## Mn2FeNi3 [Pmmm], +2.25% shear deformation between [010] and [100]
RPBE results
DOS near EF (about ±0.2 eV): 0.764 states/eV per atom
degree of spin polarisation around EF: -38.21 %
largest on-site spin moment: 3.301 Bohr magnetons

## Nb3Co3Ge2Si [P-62m], -3% equibiaxial strain in (10-10), other strain components zero
DFT-LDA results
net magnetization: 0.00 Bohr magnetons per atom

## rhombohedral LaFeO3 [R-3c], under an applied pressure of 2 GPa
GGA-PBE results
remark: doubtful
conduction-band effective mass: 1.74 m0

## TlAlSb2 [P-4m2], +3% shear deformation between [100] and [001]
PBE0 results
remark: doubtful: the k-mesh, or the interpolation on it, may be too coarse
calculated energy band gap: 0.90 eV

## WSeTe [P63mc]
optB88-vdW results
lowest zone-centre optic mode frequency (negative when imaginary): 18.97 cm⁻¹

## FeNi3B4 [Cm]
SevenNet-0 (machine-learned potential) results
Hill shear modulus: 64.46 GPa
Hill Young's modulus EH: 178.5 GPa
VRH Poisson's ratio: 0.384
aggregate compressional wave velocity VP: 6.955 km s⁻¹
S-wave velocity of the polycrystalline material: 3.014 km s⁻¹
θD^el: 505.8 K

## Si3Ge2Sn [Imm2], +1% equibiaxial strain in (001), other strain components zero
GGA-PBE results
mean nearest-neighbor separation: 2.477 Å
shortest Sn–X distance (X in the first shell): 2.596 Å
longest Sn–neighbour distance in the first coordination sphere: 2.631 Å

## Al6MoO12 [R-3], +1.12% shear deformation between [11-20] and [1-100]
HSE results
calculated min. direct gap: 3.761 eV

## Ga5AlP6 [P3m1], +1% biaxial strain in the (0001) plane, other dimensions held
GGA-PBE results
remark: doubtful
total (electronic + ionic) dielectric constant: 12.4

## Cd2Zn2SSe3 [Pm]
Stillinger-Weber (force field) results
remark: without LO-TO splitting
top zone-centre optical mode: 417 cm⁻¹

## CuInAl [F-43m], in the AuInAl lattice
SevenNet-0 (machine-learned potential) results
lowest zone-centre optic mode frequency (negative when imaginary): 115.6 cm⁻¹

## In2CS [R3m]
vdW-DF2 results
lowest zone-centre optic mode frequency (negative when imaginary): 61.61 cm⁻¹

## defect chalcopyrite HgGa2Se4 [I-4], -2% (001) biaxial strain
PET-MAD-S 1.6 (machine-learned potential) results
strain energy Es: 3.059 meV per atom
mean biaxial stress (tension positive): -0.960 GPa

## W3MoO12 [P4/mmm]
GGA-PBEsol results
ΔHf: -2.13 eV atom⁻¹

## Ni2Ge3 [P-3m1]
PET-OMat-S (machine-learned potential) results
remark: doubtful: it relaxed to a cell whose proportions differ from the given one's by over 8%
B0: 111 GPa

## Ba2TiSnO6 [Fm-3m], +0.75% biaxial strain in the (110) plane
PET-OMAD-S (machine-learned potential) results
strain energy Es: 1.517 meV per atom
mean biaxial stress (tension positive): 2.391 GPa

## ScAuZn [Cmcm]
AM05 results
remark: doubtful: it includes the strain energy of another functional's geometry
ΔHf: -0.61 eV atom⁻¹

## Co2CrSi [Fm-3m]
RPBE results
DOS near EF (about ±0.2 eV): 0.555 states/eV per atom
mean carrier speed at the Fermi energy: 1.990 10⁵ m/s
degree of spin polarisation around EF: 99.96 %
largest on-site spin moment: 1.978 Bohr magnetons

## Zn3Sb2 [P42/nmc]
PET-OMat-S (machine-learned potential) results
average volume per atom: 25.8 Å^3/atom

## rutile MgF2, +2% equibiaxial strain in (001), other strain components zero
GW (G₀W₀@PBE) results
calculated min. direct gap: 10.88 eV
measured: unstrained MgF2 (P42/mnm): band gap 12.4 eV (reflectance)

## Y4Pd4AlBi [P4/m]
PW91 results
average volume per atom: 22.3 Å^3/atom

## Cu3NF3 [Pm-3m]
GGA-PBE results
ΔHf: -0.60 eV atom⁻¹

## Pb2AlNbO6 [P4/mmm], +3% uniaxial strain along [110]
GGA-PBE results
average Poisson strain: -0.779 %

## FeSi [Fm-3m]
TPSS results
remark: not the ground state; doubtful: it includes the strain energy of another functional's geometry
energy per atom referenced to the P213 structure: 810.2 meV per atom

## Zr3Mo4CrN8 [P3m1], +0.8% axial strain in the [0001] direction
GGA-PBEsol results
remark: doubtful
average Poisson strain: -0.245 %

## Li2Zn [R3m], on the lattice of Li2Ag
PW91 results
DOS near EF (about ±0.2 eV): 0.414 states/eV per atom
mean carrier speed at the Fermi energy: 7.775 10⁵ m/s

## cubic SrTiO3 [Pm-3m]
GW (G₀W₀@PBE) results
calculated min. direct gap: 3.679 eV
measured: smallest direct gap 3.75 eV (cubic perovskite)

## In2GaAlO4 [P312]
MACE-MPA-0 (machine-learned potential) results
B0: 129 GPa

## Ba2CaTi3O9 [Cmm2], on the lattice of Ba2SrTi3O9
GGA-PBEsol results
mean nearest-neighbor separation: 2.056 Å
⟨d⟩ from the Ca site to its 12 NNs: 2.795 Å

## GaAl6P7 [R3m]
GGA-PBEsol results
directional harmonic mean hole mass ⟨1/mh*⟩⁻¹: 0.347 m0

## TiSn2Se6 [R-3], -1.5% (0001) biaxial strain
DFT-LDA results
DOS near EF (about ±0.2 eV): 0.470 states/eV per atom
strain energy Es: 3.223 meV per atom
mean biaxial stress (tension positive): -1.491 GPa

## In3PAsSb [Imm2]
rev-vdW-DF2 results
lowest zone-centre optic mode frequency (negative when imaginary): 28.52 cm⁻¹